Simulation summary

Crystal, Symmetry, Functional, Remark, Result, experimental value
vanadium sulfide (VS2), R-3m, r2SCAN+rVV10, -, quadrupole coupling size (S) 7.11 MHz; highest NQR line (S) 3.55 MHz, -
C8H18N2O12Se2V2, P-1, r2SCAN+U+rVV10, -, Curie Weiss temperature -5.8 K, -
bismuth indium gallium sulfide (BiInGa2S6), C2/c, r2SCAN shifted to the HSE06 gap, -, computed onset above band gap 0.44 eV; onset of direct absorption at 10 per μm 2.86 eV; direct absorption at 589 nm 0.00 per μm; efficiency of an ideal solar cell 0.5 μm thick by direct absorption 8.6 %, -
BaZrGe3O9, P-6c2, DFT (r2SCAN), -, bulk modulus 96 GPa, -
C54 TiSi2, Fddd, DFT (r2SCAN), -, plasma frequency 5.32 eV; rms Fermi velocity 6.53 ×10⁵ m/s; resistivity times mean free path 12.1 ×10⁻¹⁶ Ω m²; lowest plasma frequency 5.12 eV; highest plasma frequency 5.45 eV; resistivity times mean free path along best axis 10.8 ×10⁻¹⁶ Ω m², plasma energy 4.2 eV (Drude fit to optical constants)
lanthanum gold tin germanide (La2Au4Sn3Ge), P-4m2, DFT (r2SCAN), -, interband ε2 (3 eV) 13; interband ε2 (5 eV) 6.4, -
cesium potassium tin iodide (CsKSnI4), I4mm, r2SCAN+rVV10, -, mean Bader charge (Cs) 0.85 e; mean Bader charge (K) 0.88 e; mean Bader charge (Sn) 0.95 e; mean Bader charge (I) -0.67 e, -
lanthanum cobalt aluminum carbide (LaCo2AlC), Cmcm, DFT (r2SCAN), -, elastic constant (C11) 158 GPa; elastic constant (C12) 22.4 GPa; elastic constant (C13) 76.4 GPa; elastic constant (C22) 194 GPa; elastic constant (C23) 47.9 GPa; elastic constant (C33) 209 GPa, -
La2Mn2Ge2C, C2/m, DFT (r2SCAN), -, elastic constant (C46) 4.5 GPa, -
Sc4GePSe2, P2/m, DFT (r2SCAN), "metallic, and in good metals electrons carry most of the heat", bulk over shear modulus 1.46; longitudinal sound speed 6.08 km/s; transverse sound speed 3.63 km/s; mean sound speed 4.02 km/s; Debye temperature 439 K; minimum lattice thermal conductivity 1.0 W/(m K), -
C10H18N8O14U, P-1, r2SCAN+rVV10, -, distance to the next valence band 0.05 eV, -
Fe4(P4O13)(PO4)(P2O7), P-1, r2SCAN+U, -, magnetic moment 0.14 μB per atom, -
Fe-Co-Al compound FeCo6Al5, Cmmm, DFT (r2SCAN), -, elastic constant (C11) 369 GPa; elastic constant (C12) 41.5 GPa; elastic constant (C13) 118 GPa; elastic constant (C22) 367 GPa; elastic constant (C23) 117 GPa; elastic constant (C33) 336 GPa, -
Y-Sc-Au-Zn compound YScAu4Zn2, R-3m, DFT (r2SCAN), -, mean Bader basin volume (Y) 14.5 Å³; mean Bader basin volume (Sc) 10.3 Å³; mean Bader basin volume (Au) 24.1 Å³; mean Bader basin volume (Zn) 13.9 Å³, -
rubidium cerium titanium selenide (RbCeTiSe4), P21/m, r2SCAN+rVV10, -, other spins edge below the valence band top 0.81 eV; other spins edge above the conduction band bottom 0.31 eV, -
Sc-Mo-Al compound ScMoAl2, Immm, DFT (r2SCAN), -, mean interband ε2 from 800 to 2500 nm 18, -
cubic CsClO4, -, DFT (r2SCAN), -, energy above hull 32 meV/atom; cohesive energy 2.96 eV/atom; density 3.14 g/cm³, "CsClO4 (orthorhombic, Pnma): density 3.327 g/cm³ (277 K)"
potassium manganese sulfide (K2MnS2), Ibam, r2SCAN+rVV10, -, field gradient Vzz (K) -1.32 ×10²¹ V/m²; field gradient's asymmetry (K) 0.12; quadrupole coupling size (K) 1.92 MHz; highest NQR line (K) 0.964 MHz; field gradient Vzz (Mn) -1.80 ×10²¹ V/m²; field gradient's asymmetry (Mn) 0.33, -
Ni21B6Sb2, Fm-3m, DFT (r2SCAN), -, "electrons per atom (filled shells, Sb 5p) 3.5; band centre from the Fermi level (filled shells, Sb 5p) -5.32 eV", -
V2CrNi, P4/mmm, DFT (r2SCAN), -, "electrons per atom (filled shells, V 3d) 3.9; band centre from the Fermi level (filled shells, V 3d) -2.00 eV; electrons per atom (filled shells, Cr 3d) 5.2; band centre from the Fermi level (filled shells, Cr 3d) -1.97 eV; electrons per atom (filled shells, Ni 3d) 8.7; band centre from the Fermi level (filled shells, Ni 3d) -2.83 eV", -
ZnNb2Se4, C2/m, DFT (r2SCAN), -, "electrons per atom (filled shells, Zn 3d) 10; band centre from the Fermi level (filled shells, Zn 3d) -7.69 eV; electrons per atom (filled shells, Nb 4d) 4.2; band centre from the Fermi level (filled shells, Nb 4d) -2.64 eV; electrons per atom (filled shells, Se 4p) 4.5; band centre from the Fermi level (filled shells, Se 4p) -3.57 eV", -
Sb4O5F2, P21/c, r2SCAN+rVV10, -, "electrons per atom (filled shells, Sb 5s) 1.5; band centre from the valence band top (filled shells, Sb 5s) -6.37 eV; electrons per atom (filled shells, Sb 5p) 1.5; band centre from the valence band top (filled shells, Sb 5p) -4.03 eV; electrons per atom (filled shells, O 2p) 5.0; band centre from the valence band top (filled shells, O 2p) -3.73 eV", -
Sr-Cu-Ga-Al compound SrCuGaAl, R3m, DFT (r2SCAN), -, interband ε2 (3 eV) 9.3; interband ε2 (5 eV) 5.8, -
US2O9, P-1, DFT (r2SCAN), -, hole mass (at 44° from a) 4.5 m_e; hole mass (at 12° from b) 12 m_e; hole mass (at 36° from the normal to the ab plane) 24 m_e, -